First-principles data

Compound	Symmetry	Case	Functional	Result	experimental value
ScS	P63/mmc	-	DFT (PBE)	cell volume per atom 17.8 Å^3/atom	ScS (Fm-3m): volume = 17.23 Å³/atom (diffraction)
AgInTe2	P-4m2	-	r2SCAN+rVV10	bulk modulus K 45 GPa	AgInTe2 (I-42d): bulk modulus = 34.01 GPa (powder)
SeS	C2	-	r2SCAN+rVV10	formation energy from the elements 0.03 eV per atom	-
Mg3NiAs2	P-3m1	-	HSE06 hybrid DFT	theoretical minimum direct band gap 0.71 eV	-
CaAg2Zn2	I4/mmm	-	r2SCAN meta-GGA	cell volume per atom 20.1 Å^3/atom	-
Ca7Se6Cl2	Fm-3m	-	DD-r2SCANH with spin-orbit coupling	difference between the lowest direct and fundamental band gaps (E_dir − E_g) in DD-r2SCANH 0.00 eV	-
LuSn2NbO6	R3m	-	r2SCAN meta-GGA	formation energy from the elements -2.46 eV per atom	-
BaSrMn3As4	Amm2	-	r2SCAN meta-GGA	maximum local magnetic moment 3.94 μ_B; spontaneous magnetization 0.00 T; energy advantage of parallel spin alignment over the best alternative arrangement -444 meV per magnetic atom	-
Si3I3Cl5	P1	-	r2SCAN+D4	density ρ 2.71 g/cm^3	-
Cr2NbWO8	Cm	-	r2SCAN meta-GGA	magnetic moment 0.00 μB per atom	-
Al2O2BrCl	Pmm2	-	HSE06 hybrid DFT	theoretical minimum direct band gap 5.82 eV	-
BiI3-type CrCl3	-	u: 6.4, double counting: following, kelvin: 600	PBEsol+DMFT at 600 K with U = 6.4 eV	share of the density of states projected onto magnetic ions at the poorer gap edge in dynamical mean-field theory (0 if there is no gap or a wide band sets it) 59 %	-